{"formula": "Cu3Ag2Zn", "sg": "Cmmm", "xc": "MACE-MPA-0 (machine-learned potential)", "remark": "doubtful: it relaxed to a cell whose proportions differ from the given one's by over 8%; without LO-TO splitting", "maximum zone-center phonon frequency (no LO-TO splitting) [cm⁻¹]": 197}
{"formula": "La2TiZnSb2O2", "sg": "P-4m2", "xc": "HSE06 hybrid DFT", "remark": "without LO-TO splitting", "maximum zone-center phonon frequency (no LO-TO splitting) [cm⁻¹]": 403}
{"formula": "KO3I", "sg": "P21/m", "xc": "DFT (PBEsol)", "remark": "doubtful; without LO-TO splitting", "maximum zone-center phonon frequency (no LO-TO splitting) [cm⁻¹]": 773}
{"formula": "rhombohedral S", "sg": "R-3", "case": "at 0.5 gigapascals", "xc": "rev-vdW-DF2", "remark": "without LO-TO splitting", "maximum zone-center phonon frequency (no LO-TO splitting) [cm⁻¹]": 437, "experiment": "S (R-3) at ambient pressure: highest zone-centre phonon 471 cm⁻¹ (183 K, Raman)"}
{"formula": "Zr3Bi2Sn", "sg": "Cmcm", "xc": "DFT (PBEsol)", "remark": "without LO-TO splitting", "maximum zone-center phonon frequency (no LO-TO splitting) [cm⁻¹]": 199}
{"formula": "Ag3In2", "sg": "P-3m1", "xc": "r2SCAN meta-GGA", "remark": "without LO-TO splitting", "maximum zone-center phonon frequency (no LO-TO splitting) [cm⁻¹]": 164}
{"formula": "Cr3AlN2", "sg": "P63/mmc", "xc": "SevenNet-l3i5 (machine-learned potential)", "remark": "without LO-TO splitting", "maximum zone-center phonon frequency (no LO-TO splitting) [cm⁻¹]": 504}
{"formula": "V4ZnC2As", "sg": "P-6m2", "xc": "PET-OMat-S (machine-learned potential)", "remark": "without LO-TO splitting", "maximum zone-center phonon frequency (no LO-TO splitting) [cm⁻¹]": 661}
{"formula": "Ti8Ru3Pd", "sg": "P4/mmm", "xc": "r2SCAN meta-GGA", "remark": "without LO-TO splitting", "maximum zone-center phonon frequency (no LO-TO splitting) [cm⁻¹]": 337}
{"formula": "Fe5Ge7", "sg": "I4mm", "xc": "MACE-MPA-0 (machine-learned potential)", "remark": "without LO-TO splitting", "maximum zone-center phonon frequency (no LO-TO splitting) [cm⁻¹]": 276}
{"formula": "RuFeP2", "sg": "P21/m", "xc": "PET-OMat-S (machine-learned potential)", "remark": "without LO-TO splitting", "maximum zone-center phonon frequency (no LO-TO splitting) [cm⁻¹]": 426}
{"formula": "Sr3Ga", "sg": "P4/mmm", "xc": "DFT-LDA", "remark": "without LO-TO splitting", "maximum zone-center phonon frequency (no LO-TO splitting) [cm⁻¹]": 126}
{"formula": "In3GaP3Sb", "sg": "Amm2", "xc": "HSE06 hybrid DFT", "remark": "without LO-TO splitting", "maximum zone-center phonon frequency (no LO-TO splitting) [cm⁻¹]": 328}
{"formula": "FeNi4In5", "sg": "P4/mmm", "xc": "SevenNet-l3i5 (machine-learned potential)", "remark": "without LO-TO splitting", "maximum zone-center phonon frequency (no LO-TO splitting) [cm⁻¹]": 193}
{"formula": "Ni2AgCuSn4", "sg": "P-3m1", "xc": "SevenNet-l3i5 (machine-learned potential)", "remark": "without LO-TO splitting", "maximum zone-center phonon frequency (no LO-TO splitting) [cm⁻¹]": 220}
{"formula": "Hg2Zn5Te7", "sg": "I-4m2", "xc": "MACE-MPA-0+D3(BJ) (machine-learned potential)", "remark": "without LO-TO splitting", "maximum zone-center phonon frequency (no LO-TO splitting) [cm⁻¹]": 184}
{"formula": "NbRh2Al", "sg": "Fm-3m", "xc": "PET-OMAD-S (machine-learned potential)", "remark": "without LO-TO splitting", "maximum zone-center phonon frequency (no LO-TO splitting) [cm⁻¹]": 273}
{"formula": "LuZr4In", "sg": "Cmmm", "xc": "HSE06 hybrid DFT", "remark": "without LO-TO splitting", "maximum zone-center phonon frequency (no LO-TO splitting) [cm⁻¹]": 206}
{"formula": "RbNa2Bi", "sg": "Cmcm", "xc": "DFT (PBEsol)", "remark": "without LO-TO splitting", "maximum zone-center phonon frequency (no LO-TO splitting) [cm⁻¹]": 178}
{"formula": "Mn3Fe2Co2", "sg": "Cm", "xc": "MEAM (force field)", "remark": "without LO-TO splitting", "maximum zone-center phonon frequency (no LO-TO splitting) [cm⁻¹]": 271}
{"formula": "C7H4BrNS", "sg": "P21", "xc": "r2SCAN+D3(BJ)-ATM", "remark": "without LO-TO splitting", "maximum zone-center phonon frequency (no LO-TO splitting) [cm⁻¹]": 3250}
{"formula": "Sc4SiGe3", "sg": "Cm", "xc": "DFT (PBEsol)", "remark": "without LO-TO splitting", "maximum zone-center phonon frequency (no LO-TO splitting) [cm⁻¹]": 342}
{"formula": "Sn4Pb2STe5", "sg": "P3m1", "xc": "MACE-MPA-0 (machine-learned potential)", "remark": "without LO-TO splitting", "maximum zone-center phonon frequency (no LO-TO splitting) [cm⁻¹]": 181}
{"formula": "AlPO2Se2", "sg": "P1", "xc": "DFT (PBEsol)", "remark": "without LO-TO splitting", "maximum zone-center phonon frequency (no LO-TO splitting) [cm⁻¹]": 1003}
{"formula": "ZnSnSeTe", "sg": "Amm2", "xc": "rVV10", "remark": "without LO-TO splitting", "maximum zone-center phonon frequency (no LO-TO splitting) [cm⁻¹]": 169}
{"formula": "SrCaCu4O6", "sg": "P21/m", "xc": "SevenNet-l3i5 (machine-learned potential)", "remark": "without LO-TO splitting", "maximum zone-center phonon frequency (no LO-TO splitting) [cm⁻¹]": 651}
{"formula": "Pb2Hg3S4Se", "sg": "R3m", "xc": "PET-MAD-S 1.6 (machine-learned potential)", "remark": "without LO-TO splitting", "maximum zone-center phonon frequency (no LO-TO splitting) [cm⁻¹]": 273}
{"formula": "TiRuO3", "sg": "R-3m", "xc": "DFT (PBEsol)", "remark": "without LO-TO splitting", "maximum zone-center phonon frequency (no LO-TO splitting) [cm⁻¹]": 806}
{"formula": "CaMg3La2Ir4", "sg": "C222", "xc": "MACE-MPA-0 (machine-learned potential)", "remark": "without LO-TO splitting", "maximum zone-center phonon frequency (no LO-TO splitting) [cm⁻¹]": 319}
{"formula": "LaIrSn2", "sg": "Cmcm", "xc": "DFT (PBEsol)", "remark": "without LO-TO splitting", "maximum zone-center phonon frequency (no LO-TO splitting) [cm⁻¹]": 224}
{"formula": "Ta7Ni6", "sg": "R-3m", "xc": "DFT (PBEsol)", "remark": "without LO-TO splitting", "maximum zone-center phonon frequency (no LO-TO splitting) [cm⁻¹]": 340}
{"formula": "CH6BF4N3", "sg": "R3m", "case": "at 1 gigapascals", "xc": "PET-OMat-S+D3(BJ) (machine-learned potential)", "remark": "without LO-TO splitting", "maximum zone-center phonon frequency (no LO-TO splitting) [cm⁻¹]": 3548}